Simulation summary

formula	space group	system	functional	remark	result	lab value
orthorhombic CaZrPb2Si2	Imm2	-	PBE	-	formation energy -0.1 eV per atom	-
CdZnTe2	Cm	+1.5% biaxial strain in the (001) plane	PBEsol	-	V/N 31 Å³ per atom	-
tetragonal Cu2CdSiO4	P4mm	-	PBE+U	-	density of states N(E) averaged over approximately E_F ± 0.2 eV 0.424 states/eV per atom	-
tetragonal NiCu2Zn	P4/mmm	at 4.5 GPa	PBEsol	-	ρ_0λ within the basal plane 9.289 10⁻¹⁶ Ω m²; product of resistivity and electron mean free path along the c direction 17.99 10⁻¹⁶ Ω m²	-
cubic Cs2GeCl6	Fm-3m	-2.25% biaxial strain in (001), no Poisson relaxation	PBEsol	without LO-TO splitting	maximum zone-center phonon frequency (no LO-TO splitting) 297 cm^-1	-
rhombohedral Cs4CdAsP	R3m	-	PET-OMat-S+D3(BJ) (machine-learned potential)	without LO-TO splitting	maximum zone-center phonon frequency (no LO-TO splitting) 325 cm^-1	-
rhombohedral TlAlSSe	R3m	(0001) plane strained biaxially by +0.75%	PET-OMat-S (machine-learned potential)	-	V/N 23 Å³ per atom	-
monoclinic ZnIn4GeN6	Cm	-	PBE	-	V/N 15 Å³ per atom	-
4H-Ge	-	-	PBEsol	without LO-TO splitting	maximum zone-center phonon frequency (no LO-TO splitting) 286 cm^-1	Ge (Fd-3m): highest zone-centre phonon = 301 cm⁻¹ (Raman spectroscopy)
rhombohedral Lu4IrAuAg2	R-3m	[0001] axis strained uniaxially by -3.6%	revPBE	-	V/N 21 Å³ per atom	-
trigonal CoPdPt	P3m1	-	EAM (force field)	-	V/N 14 Å³ per atom	-
tetragonal VMoCo2Si2	P-4m2	at 6 GPa	LAK	doubtful	density of states N(E) averaged over approximately E_F ± 0.2 eV 0.911 states/eV per atom	-
trigonal Ga4Te3Se	P3m1	(0001) plane strained biaxially by +0.75%	PET-OMAD-S+D3(BJ) (machine-learned potential)	-	V/N 27 Å³ per atom	-
AlS	-	freestanding sheet, cell parameters taken from AlSe	r2SCAN	-	electron affinity 3.4 eV	-
NiAs-type CrTe	P63/mmc	-	PBE	not the ground state	magnetization M 0.0 μB per atom	saturation moment per atom = 1.25 μB (0 K)
trigonal NbSeTe	P-3m1	-	PBE+D3(BJ)	-	lowest q = 0 optical phonon frequency ν_opt (minus sign if imaginary) 23.16 cm^-1	-
wurtzite GaP	P63mc	-	RPBE	-	elastic modulus C33 159.7 GPa; elastic modulus C44 39.06 GPa; Hill-averaged Poisson ratio 0.228; Vickers hardness (empirical model) 7.183 GPa; longitudinal acoustic velocity (polycrystalline average) 5.927 km/s; v_t (polycrystal) 3.521 km/s	GaP (F-43m): Poisson's ratio = 0.31 (single crystal), longitudinal speed of sound = 6.32 km/s (298 K), transverse speed of sound = 3.75 km/s; GaP (zinc-blende, F-43m): Knoop hardness = 950 kgf/mm², or 9.32 GPa
CdZn3O4	-	sheet	HSE06@PBE	-	theoretical lowest direct bandgap 3.756 eV	-
monoclinic Ga3PAs2	Cm	-	PBE+D3(BJ)	doubtful: it includes the strain energy of another functional's geometry	energy difference ΔE with respect to the Cm arrangement having 44% dissimilar-atom pairs 0.817 meV atom⁻¹	-
orthorhombic ZrO2	Pca21	-	LDA	doubtful	effective mass of electrons 1.81 m_e	-
rhombohedral Ge5HfN8	R-3m	-	SevenNet-l3i5+D3(BJ) (machine-learned potential)	-	Voigt–Reuss–Hill shear modulus 123.9 GPa; E_VRH 309.5 GPa; elastic modulus C11 406.9 GPa; elastic modulus C12 145.9 GPa; elastic modulus C13 103.4 GPa; elastic modulus C33 346.8 GPa	-
tetragonal NbN	I41md	-2.25% biaxial strain in (001), no Poisson relaxation	r2SCAN	-	lowest q = 0 optical phonon frequency ν_opt (minus sign if imaginary) 231.0 cm^-1	-
monoclinic Si2CO6	C2	-	LDA	-	formation energy -2.4 eV per atom	-
trigonal GeZrCSn	P3m1	-	PBEsol	-	formation energy 0.4 eV per atom	-
orthorhombic WMo	Cmme	-	PBE	-	density of states N(E) averaged over approximately E_F ± 0.2 eV 0.551 states/eV per atom	-
tetragonal CaPbZr2O6	P4/mmm	-	SevenNet-l3i5 (machine-learned potential)	-	V/N 15 Å³ per atom	-
rhombohedral SrSnO2	R3m	-	HSE06@PBE	-	theoretical bandgap energy 2.6 eV	-
triclinic Mg4SiGe3N8	P1	-	PBE	-	effective mass of electrons 0.28 m_e	-
orthorhombic NiZnVO4	Cmcm	-	r2SCAN	-	highest spin moment of any atom 1.580 Bohr magnetons	-
cubic InN	F-43m	-	PBE	-	V/N 16 Å³ per atom	InN (P63mc): volume = 15.39 Å³/atom (diffraction)
orthorhombic YLu3V4O16	C222	-	PBE+U	-	formation energy -3.2 eV per atom	-
orthorhombic FeNi3	Cmmm	-	LAK	doubtful: it includes the strain energy of another functional's geometry	formation energy 0.0 eV per atom	-